Mo4S3Se3Te2 (space group P3m1) (+2.4% (0001) biaxial strain) was studied in PET-OMat-S+D3(BJ) (machine-learned potential), where its volume equals 20.5 A^3/atom. NiPS3 (space group C2/m) (uniaxial [010] strain of +3.6%) was studied in PBE+D3(BJ) (remark: not the ground state), where its spin polarisation near the Fermi level equals -2.42 %, its maximum local spin moment equals 1.188 Bohr magnetons, its strain energy E_s equals 8.701 meV per atom and its σ (uniaxial, tension positive) equals 4.298 GPa. Experiment gives unstrained NiPS3 (monoclinic layered honeycomb, C2/m) an ordered moment of 1.05 μB (for Ni, quoted from earlier experiment). Ba2RuNbO6 (barium ruthenium niobium oxide) (space group P4/mmm) was studied in PW91 (remark: doubtful: it includes the strain energy of another functional's geometry), where its E_f equals -2.53 eV atom⁻¹. NaLiCrO4 (sodium lithium chromium oxide) (space group Cmcm) (sheared by +2.25% between the [001] and [100] axes) was studied in GGA-PBEsol, where its computed smallest direct gap equals 2.668 eV.